Computed values

r²SCAN gives rhombohedral intermetallic YCo3 [R-3m, rhombohedral] (+2.4% strain applied along the [0001] axis) an electronic DOS in a window of about ±0.4 eV centered on the Fermi energy of 1.037 states/eV per atom, a spin polarization P close to the Fermi level of -64.86 % and a largest local magnetic moment (spin contribution) of 1.669 Bohr magnetons. As measured, unstrained YCo3 (R-3m) has an ordered moment of 0.4 μB (single crystal, for Co, polarised neutron diffraction).

GGA-PBEsol predicts that tetragonal scandium antimonide ScSb2 [P4/nmm, tetragonal] (keeping the USb2 lattice) has an electronic DOS in a window of about ±0.4 eV centered on the Fermi energy of 0.737 states/eV per atom.

r²SCAN predicts that tetragonal LaMn2GeSi [I4mm, tetragonal] (ISPIN = 1) has an electronic DOS in a window of about ±0.4 eV centered on the Fermi energy of 1.237 states/eV per atom.

TASK predicts that cubic yttrium boride YB6 [Pm-3m, cubic] has an electronic DOS in a window of about ±0.4 eV centered on the Fermi energy of 0.113 states/eV per atom.

r²SCAN gives orthorhombic intermetallic Nb3Mo13 [Amm2, orthorhombic] an electronic DOS in a window of about ±0.4 eV centered on the Fermi energy of 0.527 states/eV per atom.

GFN1-xTB (tight binding) gives TaW3Se8 [Imm2] (+0.5% uniaxial strain along [100]) an electronic DOS in a window of about ±0.4 eV centered on the Fermi energy of 0.349 states/eV per atom, a strain-induced change in total energy of 0.236 meV atom⁻¹ and a uniaxial stress σ (positive in tension) of 0.814 GPa.

LDA gives monoclinic MgAs4Se8 [C2/m, monoclinic] (remark: doubtful: the cells may differ in a second way, such as a distortion that only some of them made, so their differences needn't come from the stated change) an electronic DOS in a window of about ±0.4 eV centered on the Fermi energy of 0.353 states/eV per atom.

HSE predicts that monoclinic intermetallic Ta2IrNi8 [C2/m, monoclinic] ((001) plane strained biaxially by -0.75%) has an electronic DOS in a window of about ±0.4 eV centered on the Fermi energy of 0.580 states/eV per atom.

r²SCAN predicts that Ti3MoSi4C8 [R3m] (at 3 GPa) has an electronic DOS in a window of about ±0.4 eV centered on the Fermi energy of 0.216 states/eV per atom.

mBEEF predicts that Pt5Ni2Si2Ge2 [P3m1] has an electronic DOS in a window of about ±0.4 eV centered on the Fermi energy of 0.354 states/eV per atom.

AM05 gives orthorhombic TaNbAsO7F [Amm2, orthorhombic] an electronic DOS in a window of about ±0.4 eV centered on the Fermi energy of 0.166 states/eV per atom.

LDA predicts that rhombohedral magnesium palladium oxide MgPd4O8 [R-3m, rhombohedral] (shear strain of +1.2% between the [11-20] and [1-100] directions) (remark: doubtful: the cells may differ in a second way, such as a distortion that only some of them made, so their differences needn't come from the stated change) has an electronic DOS in a window of about ±0.4 eV centered on the Fermi energy of 0.539 states/eV per atom.

LDA gives trigonal TiNb3SSe7 [P3m1, trigonal] an electronic DOS in a window of about ±0.4 eV centered on the Fermi energy of 0.514 states/eV per atom.

r²SCAN gives FePtCuNi2 [Pm] (Pm order with 43% unlike pairs) an electronic DOS in a window of about ±0.4 eV centered on the Fermi energy of 0.797 states/eV per atom, a spin polarization P close to the Fermi level of -59.78 % and a largest local magnetic moment (spin contribution) of 3.003 Bohr magnetons.

GGA-PBEsol predicts that Hf5NbAl2C4 [P3m1] has an electronic DOS in a window of about ±0.4 eV centered on the Fermi energy of 0.281 states/eV per atom.

LDA gives Pb7SiC4 [P3m1] an electronic DOS in a window of about ±0.4 eV centered on the Fermi energy of 0.309 states/eV per atom.